With HSE, we obtain for Cd2FeClBr5 in P3m1 a magnetization M of 0.44 Bohr magnetons per atom.

Calculations on CsLuMn2O6 in P-6m2 with SCAN yield a magnetization M of 0.60 Bohr magnetons per atom.

With SCAN, we obtain for VPtSe4 in P2/m (at 6 GPa) a magnetization M of 0.24 Bohr magnetons per atom.

Calculations on L12 Fe3Ni in #221 (in the unit cell of Fe3Pt) with MS2 (remark: doubtful: the cells may be in different spin or electronic states, so their differences needn't come from the stated change) yield a magnetization M of 2.14 Bohr magnetons per atom.

Calculations on FeRhGe in #189 (sheared by +2.25% between the [11-20] and [1-100] axes) with LAK yield a magnetization M of 1.02 Bohr magnetons per atom.

Experiment gives unstrained ScFe2 (P63/mmc) a net moment of 0.967 μB/atom (at 4.2 K, by magnetometry). Calculations on C14 ScFe2 (+2% (0001) biaxial strain, out-of-plane dimension fixed) with GGA-PBEsol yield a magnetization M of 0.88 Bohr magnetons per atom.

Calculations on Fe2Co3PtNi6 in #6 (+2% (010) biaxial strain) with optB88-vdW yield a magnetization M of 1.19 Bohr magnetons per atom.

Measurements on unstrained Fe3O4 (inverse spinel, Fd-3m) find a saturation moment per atom of 0.586 μB (low temperature). With GGA-PBE, we obtain for magnetite (Fe3O4) in #227 (-1.2% axial strain in the [111] direction) (remark: not the ground state; doubtful: the cells may be in different spin or electronic states, so their differences needn't come from the stated change) a magnetization M of 1.68 Bohr magnetons per atom.